GGA-PBE run on K4ZnP2 (#166), neutral vacancy on the potassium sublattice (VK) (10-fold site), +1% biaxial strain in the (0001) plane, 28-atom supercell finished: total spin moment per cell = 0.992 μB, maximum site-projected spin moment = 0.155 μB
vdW-DF run on rhombohedral graphite (C) (#166) finished: mean atomic volume = 8.8 Å³/atom [measured: volume 8.74 Å³/atom (diffraction)]
revPBE+D3(BJ) run on SnSiO4(110) (#20), 15.8 Å thick film finished: electron affinity (EA) = 5.81 eV
GGA-PBEsol run on K4Na2Al2As3P (#8) finished: harmonic average of the effective mass of holes over crystal directions = 2.260 m_0
GGA-PBEsol run on V3TaNb2C6 (#174) finished: mean atomic volume = 11.0 Å³/atom
GGA-PBEsol run on MnWSi2 (Amm2), (010) surface, 6.0 Å film (remark: doubtful) finished: mean nearest-neighbour distance = 2.351 angstrom, geometric slab thickness excluding atomic radii = 4.744 angstrom, shortest interatomic distance = 2.304 angstrom
GGA-PBE run on HfMoSi(010) (#62), 3.5 Å thick film finished: electron work function = 3.98 eV
GGA-PBE run on AuCuSn2 (P-6m2), neutral Au vacancy, 32-atom cell finished: mean radial displacement of the defect's first coordination shell (positive outward) = -0.117 angstrom, largest displacement of a host atom = 0.139 angstrom
r²SCAN run on PtPdGeSi(010) (#26), 6.1 Å thick film finished: E_surf = 1.61 J/m^2
GGA-PBEsol run on InGaBP3 (#156), neutral gallium-on-phosphorus antisite (GaP) (next to 3 B), periodic cell with 24 atoms finished: mean radial displacement of the defect's first coordination shell (positive outward) = 0.135 angstrom, largest displacement of a host atom = 0.138 angstrom
PET-OMat-S (machine-learned potential) run on Ni2GaSb(100) (#31), 7.3 Å thick film finished: E_surf = 0.99 J/m^2
r²SCAN run on β-Si3N4, oxygen-on-nitrogen substitution (ON) (site 1 of 2), 1 out of 24 (remark: doubtful) finished: ΔE_sub = 1.57 eV